Q: What does r2SCAN+rVV10 give for Ag1 Co3 (space group Pm$\bar{3}$m)?
A: The calculated band gap is 0.00 eV.

Q: What does HSEsol give for the (110) surface of ZnTe (space group F-43m) (10.9 Å film)?
A: The calculated band gap is 2.40 eV.
In experiments on bulk ZnTe (F-43m), the band gap is 2.26 eV.

Q: What does PBE+D3(BJ) give for a (10$\bar{1}$0)-oriented surface of wurtzite gallium arsenide (13.9 Å slab)?
A: The calculated band gap is 0.84 eV.
In experiments on bulk GaAs (sphalerite, F-43m), the band gap is 1.42 eV (298 K).

Task: estimate the GGA-PBE result for phenacite-type germanium nitride.
Answer: calculated band gap 2.21 eV

Q: What does PBE0@PBE give for a (311)-oriented surface of cubic strontium fluoride (space group Fm$\bar{3}$m) (10.4 Å slab)?
A: The calculated band gap is 8.14 eV.

Q: What does PBE+D3(BJ) give for a (11$\bar{2}$0)-oriented surface of ordered In$_{0.8}$Ga$_{0.2}$P (space group R3m) (6.2 Å slab)?
A: The calculated band gap is 0.73 eV.
In the lab, bulk In0.8Ga0.2P (alloy, F-43m) shows a band gap of 1.54 eV (single crystal, 300 K, direct, absorption).

Task: estimate the PBE0@PBE result for Cd3 Mg3 S8 Se4 Zn6 (space group Cm).
Answer: calculated band gap 3.23 eV

Task: estimate the r2SCAN+rVV10 result for Ba3Si6N2O12 (space group P-3).
Answer: calculated band gap 5.22 eV
In the lab, it shows an optical gap of 5.25 eV (powder, Tauc plot with exponent 1/2, diffuse reflectance).

Q: What does WC give for the (010) surface of PdS2 (space group Pbca) (8.4 Å film)?
A: The calculated band gap is 0.00 eV.
When bulk PdS2 (Pbca) is measured, the band gap is 0.7 eV.

Task: estimate the GGA-PBE result for ordered Hf$_{0.25}$Zr$_{0.25}$Ti$_{0.5}$O$_{2}$ (space group P1).
Answer: calculated band gap 2.57 eV

Q: What does HSE06@PBE give for tin monoxide (space group Pmn2$_{1}$)?
A: The calculated band gap is 2.08 eV.
Experimentally, SnO (P4/nmm) has a band gap of 0.7 eV (indirect, optical absorption).

Task: estimate the HSE06@PBE result for ordered Al$_{0.5}$In$_{1.5}$O$_{3}$ (space group Cm).
Answer: calculated band gap 2.35 eV

Q: What does GGA-PBE give for a two-dimensional crystal of B2 C1 Se1?
A: The calculated band gap is 0.60 eV.

Task: estimate the MS2 result for ordered Al$_{0.75}$In$_{0.25}$P (space group P$\bar{4}$3m).
Answer: calculated band gap 2.07 eV

Task: estimate the HSE result for Bi2 Ge1 Te4 (space group R3m) (remark: doubtful: the step to a band edge, which was taken from another method's bands, may not hold here).
Answer: calculated band gap 0.44 eV
In the lab, Bi2 Ge1 Te4 (alloy, R-3m) shows a band gap of 0.18 eV (10 K, photon-energy-dependent ARPES).

Q: What does LAK give for a (11$\bar{2}$0)-oriented surface of Na1 S2 Yb1 (space group R$\bar{3}$m) (7.8 Å slab) (remark: 4f levels left out)?
A: The calculated band gap is 3.16 eV.
Measurements on bulk Na1 S2 Yb1 (R-3m) find a band gap of 2.7 eV (optical absorption).